Calculated properties

DFT (LDA) predicts that HgZn5Te6 [Pm] has a mean electron mass of 0.06 m_e.
DFT-PBEsol predicts that CdZnSn2O6 [R3] (remark: without LO-TO splitting) has a top optical phonon of 601 cm-1.
DFT-PBEsol predicts that ε-zirconium dihydride [I4/mmm] (external pressure of 8 GPa) has a density of states within about 0.2 eV of the Fermi level of 0.166 states/eV per atom, a Drude plasma energy (mean over directions) of 3.961 eV, a Drude plasma energy (in the basal plane) of 3.896 eV, a Drude plasma energy (along c) of 4.089 eV, a resistivity times mean free path, ρλ (mean over directions) of 19.07 10⁻¹⁶ Ω m² and a resistivity times mean free path, ρλ (in the basal plane) of 19.71 10⁻¹⁶ Ω m².
DFT-PBE gives tantala (Ta2O5) [Pmmn] (+1% biaxial strain parallel to (001), zero out-of-plane strain) an energy relative to the unstrained cell of 4.236 meV/atom and a mean in-plane stress, positive in tension of 5.086 GPa.
DFT-PBEsol predicts that beta-copper(II) pyrophosphate [C2/m] has a lattice constant a of 6.976 Å, a lattice constant b of 8.131 Å, a lattice constant c of 4.583 Å, a density of 4.102 g/cm³, a mean distance to the nearest neighbour of 1.604 Å and a β of the conventional cell of 110.3 °. As measured, Cu2P2O7 (C2/c) has a density of 4.15 g/cm³.
PET-MAD-S 1.6 (machine-learned potential) gives In2Ga3As5 [R3m] (biaxially strained by +2% in the (0001) plane) an energy relative to the unstrained cell of 7.376 meV/atom and a mean in-plane stress, positive in tension of 2.347 GPa.
RPBE predicts that Pb2SnSeTe2 [Cm] (biaxially strained by -0.75% in the (100) plane) has a computed band gap of 0.3 eV.
Tersoff (force field) gives SiGe [Pmm2] (biaxially strained by +1.5% in the (001) plane) an energy relative to the unstrained cell of 4.381 meV/atom and a mean in-plane stress, positive in tension of 2.166 GPa.
DFT-PBEsol predicts that Fe3Sn [Fm-3m] (spin-unpolarized) has an energy relative to the ferromagnetic start of 434.9 meV per Fe atom.
rSCAN gives Ni2InSb [Immm] (external pressure of 8 GPa) a density of states within about 0.2 eV of the Fermi level of 0.465 states/eV per atom and a mean Fermi velocity of 4.719 10⁵ m/s.
DFT-PBEsol predicts that SnGe [I-4m2] (biaxially strained by +1.6% in the (001) plane) has a density of states within about 0.2 eV of the Fermi level of 0.128 states/eV per atom, an energy relative to the unstrained cell of 3.286 meV/atom and a mean in-plane stress, positive in tension of 1.181 GPa.
PBE+D3(BJ) gives WMoSeTe3 [Pm] a lattice constant a of 6.155 Å, a lattice constant b of 3.431 Å, a lattice constant c of 13.27 Å, a density of 8.793 g/cm³, a mean distance to the nearest neighbour of 2.688 Å and a β of the conventional cell of 90.16 °.
rev-vdW-DF2 gives Mg2CdSnO4 [Pm] (at 4 GPa) (remark: doubtful: the cells may differ in a second way, such as a distortion that only some of them made, so their differences needn't come from the stated change) a hole mass (harmonic mean over directions) of 0.679 m_e.
AM05 predicts that Ta2Nb2CN3 [P-6m2] (-0.8% biaxial strain in the (0001) plane) (remark: doubtful) has a density of states within about 0.2 eV of the Fermi level of 0.398 states/eV per atom.
PET-OMAD-S+D3(BJ) (machine-learned potential) predicts that InGaSe2 [P-6m2] has a volume of 25 Å³/atom.
DFT-PBEsol gives a sheet of WSeTe (remark: doubtful) a mean electron mass of 0.51 m_e.
PET-OMat-S (machine-learned potential) predicts that PbSnSe2 [R-3m] (+3.6% uniaxial strain along [11-20], other dimensions held) has an energy relative to the unstrained cell of 8.101 meV/atom and a uniaxial stress, positive in tension of 2.427 GPa.
DFT-PBEsol predicts that B2 potassium iodide has a static permittivity of 9. Measurements on KI (cubic, Fm-3m) find a static permittivity of 4.94 (at 2 MHz).
DFT-PBEsol predicts that Cd6S5Te [P3m1] (biaxially strained by -0.75% in the (0001) plane) has a volume of 26 Å³/atom.
DFT-PBE predicts that ZrTiSiGe [Pm] (external pressure of 8 GPa) has a density of states within about 0.2 eV of the Fermi level of 0.487 states/eV per atom.
mBJ gives Pb2TeS [P4/mmm] (+1.8% shear strain between [110] and [001]) a computed band gap of 0.7 eV.
DFT-r2SCAN gives titanium nitride (TiN) (lattice fixed to that of HfN) a density of states within about 0.2 eV of the Fermi level of 0.549 states/eV per atom and a mean Fermi velocity of 5.762 10⁵ m/s.
DFT-r2SCAN predicts that GeSnO3 [Amm2] has a computed smallest direct gap of 2.744 eV.
DFT-HSE06 predicts that Cd2TiSnO6 [R3] has a computed band gap of 3.8 eV.
DFT-PBE gives Ge3Sn [P3m1] a volume of 27 Å³/atom.
WC predicts that Cu2InGaO4 [P-3m1] has a volume of 12 Å³/atom.
PET-OMat-S (machine-learned potential) predicts that PbSnSeTe [P4/mmm] (+1% strain applied along the [110] axis) has an energy relative to the unstrained cell of 0.951 meV/atom and a uniaxial stress, positive in tension of 0.943 GPa.
DFT-PBE predicts that TiWO5 [Cc] (biaxially strained by +1.6% in the (100) plane) has a lattice constant a of 12.51 Å, a lattice constant b of 4.970 Å, a lattice constant c of 5.607 Å, a density of 6.121 g/cm³, a mean distance to the nearest neighbour of 1.817 Å and a shortest distance from W to its first shell of neighbours of 1.775 Å.
DFT-PBE predicts that CuO [P63/mmc] (at 1 GPa) has a volume of 13 Å³/atom. Measurements on CuO (C2/c) at ambient pressure find a volume of 10.13 Å³/atom (diffraction).
DFT-r2SCAN gives neodymium monotelluride (NdTe) [Fm-3m] a density of states within about 0.2 eV of the Fermi level of 1.958 states/eV per atom, a mean Fermi velocity of 1.438 10⁵ m/s, a spin polarisation near the Fermi level of 84.54 % and a largest spin moment on one atom of 3.456 μB. When NdTe (Fm-3m) is measured, the ordered moment is 1.1 μB (cubic, for Nd, 4.2 K).
DFT-PBE predicts that B2 ruthenium aluminide [Pm-3m] has an elastic constant C44 of 125.9 GPa, a Poisson's ratio (Hill average) of 0.276, a longitudinal speed of sound in a polycrystal of 6.671 km/s, a transverse speed of sound in a polycrystal of 3.713 km/s and an elastic Debye temperature of 516.4 K. In experiments on it, the Poisson's ratio is 0.28 (polycrystal, experimental column of Table 8).
PBE+D3(BJ) gives W3MoSe4Te4 [Pmm2] (-1% strain applied along the [001] axis) a longest distance from Mo to its first shell of neighbours of 2.704 Å and a mean transverse strain of 0.202 %.